PBE+D3(BJ) predicts that tellurium incorporated on the sulfur sublattice in trigonal In₃GaSe₃S (P3m1) (1 in 4) has a lattice constant a of 3.946 Å, a lattice constant c of 16.77 Å, a mean distance from the doped site to its 3 nearest neighbours of 2.806 Å and a change in volume per atom of 2.666 %.
PBE gives Hg3Se2Te (Imm2) a lattice constant a of 4.532 Å, a lattice constant b of 13.58 Å, a lattice constant c of 6.385 Å, a density of 7.497 g/cm³, a mean distance to the nearest neighbour of 2.742 Å and a shortest distance between two atoms of 2.721 Å.
PBE predicts that Sn substituting for Ga in Cu2InGaO4 (P-3m1) (1 in 4) has a lattice constant a of 3.245 Å, a lattice constant c of 11.71 Å, a mean distance from the doped site to its 6 nearest neighbours of 2.178 Å and a change in volume per atom of 3.832 %.
PBEsol predicts that rhombohedral BaHfPt₂Bi₂ (R3m) has a lattice constant a of 4.643 Å, a lattice constant c of 25.99 Å, a density of 11.54 g/cm³, a mean distance to the nearest neighbour of 2.790 Å and a mean distance from Ba to its 10 nearest neighbours of 3.487 Å.
PBEsol predicts that hexagonal beryllium (P6₃/mmc) has a lattice constant a of 2.259 Å and a lattice constant c of 3.548 Å. In experiments on Be (P63/mmc), a = 2.286, c = 3.589 Å (hcp, single crystal, 300 K, single-crystal energy-dispersive XRD).
PBE predicts that Mn substituting for Cd in wurtzite CdS (P63mc) (1 in 18) has a lattice constant a of 4.179 Å, a lattice constant c of 6.802 Å, a mean distance from the doped site to its 4 nearest neighbours of 2.425 Å and a change in volume per atom of -1.055 %.
r2SCAN gives orthorhombic YBa₂Cu₃O₇ a lattice constant a of 3.813 Å, a lattice constant b of 3.883 Å and a lattice constant c of 11.63 Å. Experimentally, it has a = 3.816, b = 3.882, c = 11.655 Å (diffraction, on the paper's own axes).
PBEsol gives orthorhombic IrPtSi₂ (Pmc2₁) a lattice constant a of 3.544 Å, a lattice constant b of 6.029 Å, a lattice constant c of 5.440 Å, a density of 12.67 g/cm³, a mean distance to the nearest neighbour of 2.408 Å and a shortest distance between two atoms of 2.397 Å.